DFT results

We ran GGA-PBE on Ti4CrC5 (space group C2/m, No. 12) and found that its maximum local spin moment is 1.060 μB.
We ran HSE06@PBE on lutetium tantalate (LuTaO4) (space group Pc, No. 7) and found that its computed Eg is 5.66 eV.
We ran GGA-PBE on indium fluoride (InF3) (space group Pm-3m, No. 221) (on the lattice of ScF3) (remark: without LO-TO splitting) and found that its top zone-centre optical mode is 636 cm^-1.
We ran HSE06@PBE on CaH2 (space group P42/mnm) and found that its computed smallest valence-to-conduction band gap at the same k-point is 4.119 eV.
We ran GGA-PBEsol on SnSi2O6 (space group C222, No. 21) and found that its cell volume per atom is 16.3 Å³ per atom.
We ran GGA-PBE on GeZrO4 (space group R-3m, No. 166) and found that its computed Eg is 1.68 eV.
We ran GGA-PBEsol on Fe3Co3Pt2 (space group Pmmm, No. 47) (+2.25% uniaxial strain along [100], other dimensions held) and found that its magnetization M is 1.78 μB/atom.
When 1T-niobium ditelluride (space group P-3m1, No. 164) (+3.38% shear strain between [1-100] and [0001]) is calculated with DFT-LDA, the D(E) averaged from about 0.2 eV below to about 0.2 eV above EF is 0.633 states/eV per atom, the mean Fermi speed is 4.689 10⁵ m/s, the E_strain is 2.159 meV atom⁻¹ and the shear component of the stress tensor is 0.821 GPa.
We ran PET-OMat-S (machine-learned potential) on HfZr2N3 (space group Immm, No. 71) (+1% biaxial strain in the (100) plane) and found that its cell volume per atom is 12.1 Å³ per atom.
When SnGeSiO6 (space group P2, No. 3) is calculated with GGA-PBEsol, the cell volume per atom is 17.3 Å³ per atom.
We ran GGA-PBE on SnSi5Ge6 (space group P-4m2) and found that its computed Eg is 0.30 eV.
When MgO (space group Fm-3m) (-0.75% uniaxial strain along [110]) is calculated with GW (G0W0@PBE), the computed smallest valence-to-conduction band gap at the same k-point is 6.929 eV. As measured, unstrained MgO (Fm-3m) has a band gap of 7.77 eV.
We ran GGA-PBE on hexagonal lanthanum oxide (space group P-3m1, No. 164) (+1.5% biaxial strain in the (10-10) plane) and found that its computed Eg is 3.85 eV. Experiment gives unstrained La2O3 (P-3m1) a band gap of 5.4 eV.
When Nb2Mo4IrPt (space group Pm, No. 6) (+1.6% uniaxial strain along [010], other dimensions held) is calculated with PET-OMAD-S (machine-learned potential), the E_strain is 5.116 meV atom⁻¹ and the tension-positive uniaxial stress is 6.447 GPa.
When ScAlN2 (space group R-3m) (at 12 GPa) is calculated with GGA-PBEsol, the hole effective mass (harmonic mean over directions) is 0.470 m_0.
When AuScI4 (space group C2/m, No. 12) is calculated with PBE+D3(BJ) (remark: doubtful), the average electron effective mass is 0.76 m_0.
We ran MACE-MPA-0 (machine-learned potential) on ScInAl2N4 (space group I-4, No. 82) and found that its lowest Γ-point phonon frequency excluding acoustic modes (imaginary reported as negative) is 172.6 cm^-1.
We ran rev-vdW-DF2 on InSn (space group Cmme, No. 67) and found that its cell volume per atom is 28.7 Å³ per atom.
We ran PBE+D3 on Al2AsSb (space group Cm, No. 8) (Cm order with 61% unlike pairs) (remark: doubtful: it includes the strain energy of another functional's geometry) and found that its formation energy per atom is -0.29 eV per atom.
We ran PET-OMAD-S (machine-learned potential) on TiNbCu6 (space group Pmm2, No. 25) and found that its lowest Γ-point phonon frequency excluding acoustic modes (imaginary reported as negative) is 95.72 cm^-1.
When NbTa3Si4 (space group Pmmm, No. 47) is calculated with PET-OMat-S (machine-learned potential), the cell volume per atom is 16.0 Å³ per atom.
When Na2O (space group Fm-3m) (+0.8% biaxial strain in the (110) plane) is calculated with GGA-PBE, the cell volume per atom is 15.0 Å³ per atom. In the lab, unstrained Na2O (Fm-3m) shows a volume of 14.25 Å³/atom (diffraction).
We ran WC on Nb2VN3 (space group Immm, No. 71) (at 1.5 GPa) and found that its magnetization M is 0.14 μB/atom.
When an isolated sheet of antimony trisulfide (Sb2S3) (+1% biaxial strain in its plane) is calculated with PW91, the E_strain is 1.255 meV atom⁻¹ and the mean in-plane stress (σxx + σyy)/2 (negative in compression) is 0.973 N/m.